DFT results

We ran DFT (r2SCAN) on FeNiB$_{2}$ (P2$_{1}$/m) (2 + 2 superlattice) (remark: doubtful: the average over energy may be far from the value at the Fermi level itself, and can even change the other way) and found that its density of states within about 0.4 eV of the Fermi level is 0.426 states/eV per atom.

When HfZrSeSTe$_{2}$ (Pm) (2 + 2 superlattice) is calculated with PBE+D3(BJ), the formation energy is -1.17 eV per atom.

When a free-standing 2D crystal of InGaSTe (two layers, turned 180°, S over Te) is calculated with r²SCAN+D3(BJ)-ATM (remark: doubtful), the electron affinity is 3.48 eV.

We ran MACE-MPA-0 (machine-learned potential) on Ta$_{2}$Zr$_{2}$Si$_{3}$Ge (Pm) (remark: doubtful: it relaxed to a cell whose proportions differ from the given one's by over 8%) and found that its volume is 17.3 Å³ per atom.

When a free-standing 2D crystal of YCl (two layers, parallel, Cl over Cl) is calculated with vdW-DF2, the work function is 4.99 eV.

When PdPtGe2 (Pmc21) is calculated with MACE-MPA-0 (machine-learned potential), the volume is 16.6 Å³ per atom.

When CdZnTe2 (P3m1) is calculated with HSE06@PBE, the calculated band gap is 1.55 eV.

We ran DFT (PBE) on CdMgZn$_{2}$S$_{4}$ (P-42m) and found that its volume is 22.3 Å³ per atom.

We ran DFT-LDA on CoPdNi$_{2}$Ge$_{2}$Si$_{2}$ (Pmm2) (2 + 2 superlattice) and found that its calculated band gap is 0.00 eV.

When IrPt (P-6m2) (1 + 1 superlattice) is calculated with DFT (PBE), the density of states within about 0.4 eV of the Fermi level is 1.636 states/eV per atom.

We ran DFT-LDA on a free-standing 2D crystal of WS$_{2}$ (two layers, parallel, S over S) and found that its electron affinity is 4.15 eV.

We ran rev-vdW-DF2 on HfZrS2SeTe (Pm) (2 + 2 superlattice) and found that its volume is 25.0 Å³ per atom.

When a free-standing 2D crystal of MnBi$_{2}$Te$_{4}$ is calculated with vdW-DF-cx, the electron affinity is 3.88 eV.

We ran hybrid DFT (HSE06) on KLaHfTiO$_{6}$ (Pm) (1 + 1 superlattice) and found that its calculated band gap is 3.83 eV.

We ran MACE-MPA-0 (machine-learned potential) on W$_{2}$Re (Fmmm) and found that its formation energy is 0.09 eV per atom.

We ran PET-OMat-S (machine-learned potential) on SnGeSi$_{4}$ (I-4m2) (1 + 1 superlattice) and found that its formation energy is 0.09 eV per atom.

When Ga$_{3}$AlP$_{2}$As$_{2}$ (Cm) is calculated with DFT (PBE), the mean electron effective mass is 0.10 electron masses.

We ran TPSS on ZrTaN$_{2}$ (C2/m) (remark: doubtful: it includes the strain energy of another functional's geometry) and found that its formation energy is -1.45 eV per atom.

We ran DFT (PBE) on AgCuAl (I4mm) and found that its volume is 14.8 Å³ per atom.

When Ti$_{2}$Nb$_{2}$Si$_{3}$Pd (Pmmm) is calculated with DFT (PBEsol), the calculated band gap is 0.00 eV.

We ran DFT (PBE) on Ba$_{2}$F$_{2}$IBr (P2$_{1}$/m) (2 + 2 superlattice) and found that its mean distance from I to its 18 nearest neighbours is 3.978 Å and its mean distance from Br to its 18 nearest neighbours is 3.932 Å.

When CdZnTeSe (R3m) is calculated with DFT (PBEsol), the lattice constant a is 4.300 Å, the lattice constant c is 21.02 Å, the density is 5.688 g/cm³, the mean distance to the nearest neighbour is 2.537 Å and the mean distance from Te to its 4 nearest neighbours is 2.673 Å.

We ran DFT (PBEsol) on InGa$_{3}$As$_{2}$P$_{2}$ (Pm) (4 + 4 superlattice) and found that its mean distance from As to its 4 nearest neighbours is 2.483 Å and its mean distance from P to its 4 nearest neighbours is 2.419 Å.

We ran DFT (PBE) on HfVO4 (P-421m) (2 + 2 superlattice) and found that its density of states within about 0.4 eV of the Fermi level is 0.351 states/eV per atom, its spin polarisation near the Fermi level is 99.00 % and its largest spin moment on one atom is 0.994 μB.

Experiment gives PbSe (Fm-3m) a density of 8.274 g/cm³ (NaCl type, 300 K) and a = 6.124 Å. We ran DFT (PBE) on rock-salt PbSe (Fm-3m) and found that its density is 7.906 g/cm³, its mean distance to the nearest neighbour is 3.109 Å, its lattice constant a is 6.218 Å and its mean distance from Se to its 6 nearest neighbours is 3.109 Å.

In the lab, Si0.5Ge0.5 (alloy, amorphous) shows an optical gap of 1.43 eV (film, hydrogenated a-Si,Ge:H, about 50 at.% Ge, magnetron sputtered, Tauc plot). We ran LAK on ordered Si$_{0.5}$Ge$_{0.5}$ (Pmma) (4 + 4 superlattice) and found that its calculated band gap is 0.88 eV.

When CsLuScCAs (P4mm) (1 + 1 superlattice) is calculated with DFT (PBEsol) (remark: doubtful), the mean electron effective mass is 2.17 electron masses.

We ran HSEsol on a free-standing 2D crystal of CdF$_{2}$ (two layers, turned 180°, F over Cd) and found that its calculated smallest direct gap is 5.244 eV.

We ran DFT-LDA on ZrWSn2Se8 (C2/m) and found that its density of states within about 0.4 eV of the Fermi level is 0.445 states/eV per atom.

When HfScV$_{2}$Al$_{4}$Sb$_{4}$ (C222) (1 + 1 superlattice) is calculated with DFT (r2SCAN) (remark: doubtful: it includes the strain energy of another functional's geometry), the formation energy is -0.15 eV per atom.

When a sheet of Bi2Se3 (two layers, turned 180°, Se over Bi) is calculated with DFT-LDA, the electron affinity is 5.22 eV.

We ran PET-OMat-S (machine-learned potential) on W$_{2}$VCrN$_{4}$ (P2/m) (1 + 1 superlattice) and found that its shear modulus (Hill average) is 226.2 GPa, its Young's modulus (Hill average) is 553.3 GPa, its highest zone-centre vibration of the computed cell is 641.7 cm⁻¹, its Poisson's ratio (Hill average) is 0.223, its longitudinal speed of sound in a polycrystal is 7.380 km/s and its transverse speed of sound in a polycrystal is 4.407 km/s.